When layered Li2MnO3 in C2/m is calculated with r2SCAN+rVV10, the largest on-site spin moment is 2.481 μ_B. Experimentally, Li2MnO3 (C2/m) has an ordered moment of 2.296 μB (single crystal, for Mn, 10 K, single-crystal neutron diffraction).

When a two-dimensional (2D) nanosheet of InCr2FeO4Cl4 is calculated with r2SCAN (remark: not the ground state), the largest on-site spin moment is 3.899 μ_B.

When a neutral In vacancy (next to 3 As and 1 P) in In3Ga2PAs4 in Cm (30-atom cell) is calculated with PBE, the largest on-site spin moment is 0.099 μ_B.

When hexagonal perovskite Ba3CaRu2O9 is calculated with r2SCAN, the largest on-site spin moment is 1.317 μ_B.